DFT results

CaCl2-type calcium bromide by HSE06 → calculated min. direct gap 5.93 eV
monoclinic ordered K0.5Na0.5GeH3 in #8 by r2SCAN → calculated min. direct gap 3.22 eV
orthorhombic CeK2S3 in #65 by HSE06 → calculated min. direct gap 1.97 eV
monoclinic Cu2Se3Si in #9 by HSE06 → calculated min. direct gap 1.40 eV
Sr2BiScO6 in P21/c by PBE → calculated min. direct gap 2.00 eV
rhombohedral CdFeO3 in #148 by HSE06 → calculated min. direct gap 1.82 eV, D_calc 6.83 g/cc
α-CoI2 in P-3m1 by r²SCAN+U → calculated min. direct gap 2.21 eV
monoclinic CCl2OPt in #14 by r²SCAN+D4 → calculated min. direct gap 2.40 eV
paraelectric LN by HSE06 → calculated min. direct gap 4.12 eV, D_calc 4.67 g/cc, energy above the convex hull of competing phases 32 meV per atom; vs measured: LiNbO3 (R3c): smallest direct gap = 4.0 eV (single crystal, 298 K, direct transition); LiNbO3 (trigonal, R3c): density = 4.64 g/cm³ (X-ray density)
orthorhombic K2Te5 in #64 by HSE06 → calculated min. direct gap 0.60 eV
triclinic Fe2LiO3 in #2 by HSE06 → calculated min. direct gap 1.68 eV, D_calc 5.06 g/cc
half-Heusler titanium cobalt antimonide by PBE → calculated min. direct gap 1.72 eV
monoclinic Cs3S3Tb in #12 by HSE06 (remark: 4f levels left out) → calculated min. direct gap 3.39 eV
HfO2 in P42/nmc, no spin by r2SCAN → calculated min. direct gap 5.34 eV; vs measured: HfO2 (monoclinic, P21/c): smallest direct gap = 5.61 eV (powder, 300 K, diffuse reflectance)
cubic F6GaNaTl2 in #225 by HSE06 → calculated min. direct gap 5.59 eV
cubic AlF6Lu in #225 by HSE06 → calculated min. direct gap 9.52 eV
hexagonal Cl2HK in #194 by HSE06 → calculated min. direct gap 6.33 eV
Na4Si5N8 in C2 by HSE06 → calculated min. direct gap 5.05 eV, D_calc 3.09 g/cc
monoclinic AgBCs2Se4 in #7 by r²SCAN+rVV10 → calculated min. direct gap 2.24 eV
tetragonal CaIn2Te4 in #82 by HSE06 → calculated min. direct gap 2.30 eV
tetragonal La2S2Se in #122 by r2SCAN → calculated min. direct gap 2.06 eV
orthorhombic As2Cd2Ra in #62 by HSEsol → calculated min. direct gap 0.47 eV, calculated band gap with SOC 0.33 eV, D_calc 7.35 g/cc, energy above the convex hull of competing phases 6 meV per atom
monoclinic CoPO4·H2O in #15 by r²SCAN+U → calculated min. direct gap 1.62 eV
trigonal BiCuSe2 in #156 by HSE06 → calculated min. direct gap 0.80 eV
orthorhombic CdCsLaTe3 in #63 by HSE06 → calculated min. direct gap 2.46 eV
monoclinic As2P4Sn3Zn3 in #8 by HSE06 → calculated min. direct gap 0.28 eV
cubic ordered Rb0.75K1.25O in #215 by HSE06 → calculated min. direct gap 2.90 eV
tetragonal AgNaSe in #129 by HSEsol → calculated min. direct gap 0.85 eV, D_calc 5.48 g/cc, energy above the convex hull of competing phases 6 meV per atom
InAl3Te6 in P1 by HSE06 → calculated min. direct gap 1.79 eV, D_calc 4.73 g/cc
tetragonal AlNaO4Th in #107 by HSE06 → calculated min. direct gap 4.79 eV
Hf2RuPdSb2 in I-42d by PBE → calculated min. direct gap 1.07 eV
CrO in P42/mmc by HSE06 → calculated min. direct gap 2.81 eV, D_calc 4.82 g/cc